{"compound": "ilmenite-type MgSnO₃ (112̄0)", "space_group": "R3̄", "system": "8.0 Å film", "method": "r²SCAN+D3(BJ)-ATM", "ionization energy [eV]": 7.05}
{"compound": "InScO₃ (112̄0)", "space_group": "R3c", "system": "5.5 Å film", "method": "GGA-PBE", "γ_surf [J/m^2]": 1.21}
{"compound": "baddeleyite-type TiO₂ (001)", "system": "9.9 Å film", "experiment": "TiO2 (phase not stated): electron affinity 3.9 eV", "method": "GGA-PBE", "conduction band minimum below the vacuum level [eV]": 4.98}
{"compound": "PdNiSi₄", "space_group": "R3̄m", "system": "neutral Si-on-Pd antisite, 24-atom cell", "method": "WC", "near-Fermi-level density of states (DOS, window half-width ≈ 0.4 eV) [states/eV per atom]": 0.312}
{"compound": "InGa₂P₃ (101̄0)", "space_group": "P6₃mc", "system": "10.2 Å film", "method": "r²SCAN", "ionization energy [eV]": 5.26}
{"compound": "Cu₂CdSn (112̄0)", "space_group": "P6̄m2", "system": "8.4 Å film", "method": "GGA-PBEsol", "near-Fermi-level density of states (DOS, window half-width ≈ 0.2 eV) [states/eV per atom]": 0.490}
{"compound": "rock-salt MgS", "space_group": "Fm-3m", "system": "(001) surface, 15.7 Å film", "method": "r²SCAN+rVV10", "conduction band minimum below the vacuum level [eV]": 2.39}
{"compound": "TaWCo₆", "space_group": "P6̄m2", "system": "neutral Ta-on-Co antisite (site 2 of 2), 24-atom cell, from the pure elements", "method": "PET-OMat-S (machine-learned potential)", "defect formation enthalpy ΔHf [eV]": 1.53}
{"compound": "ordered AlAs₀.₅Sb₀.₅", "space_group": "Pmn2₁", "method": "GGA-PBE", "remark": "doubtful", "static relative permittivity": 13.0}
{"compound": "ordered TiSi₀.₅Ge₀.₅ (100)", "space_group": "Pmn2₁", "system": "3.7 Å film", "method": "BLYP", "γ_surf [J/m^2]": 1.20}
{"compound": "ordered Si₀.₅Ge₀.₅ (001)", "space_group": "Pmma", "system": "11.1 Å film, hydrogen-capped", "method": "HSEsol", "ionization energy [eV]": 5.20}
{"compound": "rock-salt ZnO (001)", "space_group": "Fm3̄m", "system": "8.5 Å film", "experiment": "bulk ZnO (hexagonal): band gap 3.2 eV (300 K, direct)", "method": "MS2", "computed band-gap energy [eV]": 0.85}
{"compound": "Hf₂S (101̄0)", "space_group": "P6₃/mmc", "system": "5.8 Å film", "method": "GGA-PBEsol", "near-Fermi-level density of states (DOS, window half-width ≈ 0.2 eV) [states/eV per atom]": 1.207}
{"compound": "layered alpha-LiAlO₂ (112̄0)", "system": "5.6 Å film", "method": "r²SCAN", "ionization energy [eV]": 6.20}
{"compound": "L10 CoPt (110)", "space_group": "P4/mmm", "system": "7.6 Å film", "method": "GGA-PBE", "near-Fermi-level density of states (DOS, window half-width ≈ 0.2 eV) [states/eV per atom]": 1.497, "spin polarization near the Fermi level [%]": -65.83, "maximum spin magnetic moment on a single atom [Bohr magnetons]": 2.088}
{"compound": "WHfTiVO₈", "space_group": "P2", "method": "SevenNet-l3i5 (machine-learned potential)", "highest zone-center phonon frequency of the computed cell [cm⁻¹]": 799.8}
{"compound": "BaZrFe₄P₄ (010)", "space_group": "C2/m", "system": "3.8 Å film", "method": "GGA-PBE", "remark": "doubtful", "γ_surf [J/m^2]": 1.39}
{"compound": "AlBAsSb (112̄0)", "space_group": "R3m", "system": "7.8 Å film", "method": "r²SCAN+D3(BJ)", "computed lowest direct band-gap energy E_dir [eV]": 1.087}
{"compound": "Cu₂O (111)", "space_group": "Pn3̄m", "system": "12.2 Å film", "experiment": "ionisation energy 5.54 eV (cuprite, simple cubic, (111) face, 300 K, photoemission with 6 eV laser light)", "method": "GGA-PBE", "ionization energy [eV]": 4.78}
{"compound": "LiFeF₄", "space_group": "Cmmm", "method": "PBE+U", "remark": "not the ground state; doubtful", "CBM effective mass [m_e]": 5.13}
{"compound": "AlCu (112̄0)", "space_group": "P6̄m2", "system": "5.5 Å film", "method": "GGA-PBE", "remark": "doubtful", "near-Fermi-level density of states (DOS, window half-width ≈ 0.2 eV) [states/eV per atom]": 0.480}
{"compound": "CoPtSi4", "space_group": "R-3m", "system": "(11-20) surface, 3.9 Å film", "method": "r²SCAN", "near-Fermi-level density of states (DOS, window half-width ≈ 0.2 eV) [states/eV per atom]": 0.387}
{"compound": "MnPtSb", "space_group": "F-43m", "experiment": "a = 6.221 Å (295 K, powder X-ray diffraction), density 10.38 g/cm³ (C1b, slowly cooled from 850 C, ordered)", "method": "GGA-PBEsol", "lattice parameter a [Å]": 6.141, "crystallographic density Dx [g cm⁻³]": 10.66, "average nearest-neighbor distance [Å]": 2.659, "closest atom–atom distance [Å]": 2.659}
{"compound": "Si₃C", "space_group": "R3̄m", "system": "B on the C site, 1 in 8", "method": "r²SCAN", "remark": "doubtful", "substitution energy E_sub [eV]": -0.85}